Computed values

magnesium hafnium zirconium nitride (Mg2HfZrN4) in P2/m, (010)-plane biaxial strain: +1.2%; DFT-r2SCAN; mean atomic volume: 11.5 Å3/atom
yttrium platinum germanide (YPt3Ge) in P4mm; rev-vdW-DF2; mean atomic volume: 19.0 Å3/atom
AgGaTe2 in R3m; r2SCAN+SOC; mean atomic volume: 31.4 Å3/atom; vs experiment: AgGaTe2 (I-42d): volume = 29.51 Å³/atom (diffraction)
In4PAs2Sb in I-4; DFT-PBEsol; mean atomic volume: 28.9 Å3/atom
beryllium arsenide (Be3As2) in P6_3/mmc; DFT-r2SCAN; mean atomic volume: 15.3 Å3/atom
Ta-Nb-Au-Ga compound TaNb2Au6Ga3 in Cmmm; r2SCAN+SOC; mean atomic volume: 17.0 Å3/atom
Tl2Ga2Se3Te in R3m, (0001)-plane biaxial strain: +2.4%; r2SCAN+D3(BJ)-ATM; mean atomic volume: 30.1 Å3/atom
sodium rubidium telluride (NaRbTe) in F-43m; WC; mean atomic volume: 42.2 Å3/atom
barium copper silicide (BaCuSi) in P6_3/mmc; PET-OMat-S (machine-learned potential); mean atomic volume: 25.4 Å3/atom
niobium vanadium oxide (NbV3O10) in Pm; rVV10; mean atomic volume: 13.1 Å3/atom
Ta-V compound TaV3 in Fm-3m; PET-MAD-S 1.6 (machine-learned potential); mean atomic volume: 14.7 Å3/atom
Ni-Al compound NiAl in C2/m; MEAM (force field) (remark: doubtful: it relaxed to a cell whose proportions differ from the given one's by over 8%); mean atomic volume: 12.4 Å3/atom; vs experiment: NiAl (Pm-3m): volume = 11.96 Å³/atom (diffraction)
VP4 in C2/c, -0.8% biaxial strain in the (100) plane; DFT-HSE06; mean atomic volume: 15.2 Å3/atom
scandium indium nitride (Sc3In2N5) in I4/mmm; DFT (LDA); mean atomic volume: 11.4 Å3/atom
Mg5Ag in R32; MS0; mean atomic volume: 20.6 Å3/atom
GaAl5P6 in P-4m2, at 2 GPa; r2SCAN-L; mean atomic volume: 19.9 Å3/atom